Simulation summary

r²SCAN+U gives Fe3CoLi2O6 (P1) a ΔHf of -1.73 eV atom⁻¹. r²SCAN+rVV10 predicts that PaCI3 (C2/m) has a ΔHf of -0.66 eV atom⁻¹. r2SCAN predicts that PmH3 (Fm-3m) has a ΔHf of -0.63 eV atom⁻¹. r2SCAN predicts that Mo2Cr2Si2N7 (P-3m1) has a ΔHf of -0.91 eV atom⁻¹. r2SCAN gives ZrMn6Sn6 (P6/mmm) a ΔHf of -0.14 eV atom⁻¹. PBE predicts that Ta4TiSiC4 (P6_3mc) (spin-paired calculation) has a ΔHf of -0.63 eV atom⁻¹. r²SCAN+rVV10 gives AlInN2 (Pmc2_1) a ΔHf of -0.88 eV atom⁻¹. r2SCAN predicts that rutile CoF2 has a ΔHf of -2.24 eV atom⁻¹. In the lab, it shows a formation enthalpy of -692 kJ/mol, or -2.39 eV/atom (298 K, thermochemical tables). r²SCAN+U+rVV10 predicts that LiNiWCl6 (P2221) has a ΔHf of -1.18 eV atom⁻¹. r²SCAN+rVV10 predicts that WEu2O2N2 (I4/mmm) has a ΔHf of -2.12 eV atom⁻¹. r2SCAN predicts that DyVO4 (I41/amd) has a ΔHf of -3.32 eV atom⁻¹. r²SCAN+rVV10 predicts that La2LiKO4 (Pmc2_1) has a ΔHf of -2.89 eV atom⁻¹. r2SCAN predicts that ZrSc6As3 (P6_3mc) has a ΔHf of -0.99 eV atom⁻¹. r2SCAN predicts that Al3K4Si3O12Cl sodalite has a ΔHf of -2.95 eV atom⁻¹. r2SCAN gives Mo4TaSb4 (I4/m) a ΔHf of -0.07 eV atom⁻¹. r²SCAN+U gives SrNiO2 (Cmcm) a ΔHf of -2.01 eV atom⁻¹. r2SCAN predicts that Zr2Pt (I4/mcm) has a ΔHf of -0.82 eV atom⁻¹. r2SCAN gives InFeCdS4 (P3m1) a ΔHf of -0.62 eV atom⁻¹. r²SCAN+U gives VMgP2O7 (C2) a ΔHf of -2.66 eV atom⁻¹. r²SCAN+U+rVV10 predicts that Tl2NiMnBr6 (P21/c) has a ΔHf of -0.93 eV atom⁻¹. r²SCAN+rVV10 gives Cu3Se2S6 (R-3) a ΔHf of -0.06 eV atom⁻¹. HSE06+D3 gives AuLiCl2 (R-3m) a ΔHf of -1.14 eV atom⁻¹. r²SCAN+rVV10 predicts that Zn2CdMgTe4 (I-4) has a ΔHf of -0.64 eV atom⁻¹. PBE gives Sc4Ni5Bi4 (P-43m) a ΔHf of -0.50 eV atom⁻¹. PBE0 gives ScLuLi2O4 (I-4m2) a ΔHf of -3.08 eV atom⁻¹. r2SCAN gives Cu3Ir2Os3 (R3m) a ΔHf of 0.04 eV atom⁻¹. r²SCANh gives PbScLi (F-43m) a ΔHf of -0.42 eV atom⁻¹. r2SCAN predicts that CaFe12 (I4/mmm) has a ΔHf of 0.14 eV atom⁻¹. r2SCAN predicts that MoCuKS4 (I-4) has a ΔHf of -0.84 eV atom⁻¹. r²SCAN+rVV10 gives CaPdF4 (I4/mcm) (no spin) a ΔHf of -2.85 eV atom⁻¹. r2SCAN predicts that Nb2Hf3N6 (P4/mmm) has a ΔHf of -1.51 eV atom⁻¹. PBE gives LaOsAs (P4/nmm) (no spin) a ΔHf of -0.58 eV atom⁻¹.